{"compound": "Sn2GeS6", "space_group": "R-3, #148", "system": "at 2 GPa", "method": "HSE06", "calculated E_g (direct) [eV]": 2.138}
{"compound": "HfZrSbP", "space_group": "P-6m2", "method": "WC", "near-Fermi-level density of states (DOS, window half-width ≈ 0.2 eV) [states/eV per atom]": 0.235}
{"compound": "ZrTaSn2S8", "space_group": "P2/m, #10", "method": "SCAN+rVV10", "volume [Å^3/atom]": 23}
{"compound": "y-Y2Si2O7", "system": "+1% biaxial strain in the (001) plane", "method": "r²SCAN", "unit-cell edge length a [Å]": 5.092, "unit cell dimension b [Å]": 8.154, "unit-cell parameter c [Å]": 7.289, "crystallographic density D_x [g cm⁻³]": 4.010, "average nearest-neighbor distance [Å]": 1.727, "shortest O–X distance (X in the first shell) [Å]": 1.610, "measured": "Y2Si2O7 (P21/m): a = 5.036, b = 8.065, c = 7.327 Å (single crystal, single-crystal X-ray diffraction, on the paper's own axes); unstrained Y2Si2O7 (phase not stated): density 4.06 g/cm³"}
{"compound": "RhNi4", "space_group": "I4/mmm, #139", "method": "GGA-PBEsol", "net magnetization [μ_B/atom]": 0.6}
{"compound": "AlHBrI", "space_group": "P-3m1, #164", "method": "r²SCAN+D3(BJ)", "crystallographic density D_x [g cm⁻³]": 4.836, "average nearest-neighbor distance [Å]": 2.428, "unit-cell edge length a [Å]": 3.567, "unit-cell parameter c [Å]": 14.64, "average of the 3 shortest interatomic distances from the Al site [Å]": 2.060}
{"compound": "SnSe2", "space_group": "R-3m, #166", "system": "+1% uniaxial strain along [11-20]", "method": "HSE06+D3", "volume [Å^3/atom]": 27, "measured": "unstrained SnSe2 (P-3m1): volume 25.73 Å³/atom (diffraction)"}
{"compound": "BiN2F5", "space_group": "Immm, #71", "method": "evGW0@r²SCAN", "calculated E_g (direct) [eV]": 7.341}
{"compound": "Sn2Si4C3Ge3", "space_group": "Pmm2, #25", "system": "+1% biaxial strain in the (010) plane", "method": "MACE-MPA-0 (machine-learned potential)", "volume [Å^3/atom]": 18}
{"compound": "Fe2Co2Pt5Au3", "space_group": "Cm, #8", "method": "HSE06", "calculated band gap E_g [eV]": 0.0}
{"compound": "CdAu2Ga", "space_group": "P6_3/mmc, #194", "method": "LDA", "near-Fermi-level density of states (DOS, window half-width ≈ 0.2 eV) [states/eV per atom]": 0.202}
{"compound": "FrAg2CuSe2", "space_group": "C2/m, #12", "method": "r²SCAN", "calculated band gap E_g [eV]": 2.0}
{"compound": "Ac2OH4", "space_group": "R-3m, #166", "method": "GGA-PBEsol", "remark": "without LO-TO splitting", "highest phonon wavenumber at q = 0 (without LO–TO splitting) [cm⁻¹]": 1283}
{"compound": "VMn3Se6", "space_group": "R-3", "system": "+1.6% biaxial strain in the (0001) plane, other dimensions held", "method": "GGA-PBEsol", "near-Fermi-level density of states (DOS, window half-width ≈ 0.2 eV) [states/eV per atom]": 0.734, "degree of spin polarisation around E_F [%]": -2.85, "max. atomic spin moment m_s [Bohr magnetons]": 3.114, "elastic strain energy [meV per atom]": 2.717, "average in-plane stress (tensile positive) [GPa]": 1.607}
{"compound": "InCrFCl2", "space_group": "P4/mmm", "system": "spins 120° spiral", "method": "r²SCAN", "net magnetization [μ_B/atom]": 0.0}
{"compound": "MgCd3O4", "space_group": "Pmmm, #47", "system": "+1.5% biaxial strain in the (001) plane", "method": "r²SCAN", "elastic strain energy [meV per atom]": 3.858, "average in-plane stress (tensile positive) [GPa]": 3.476}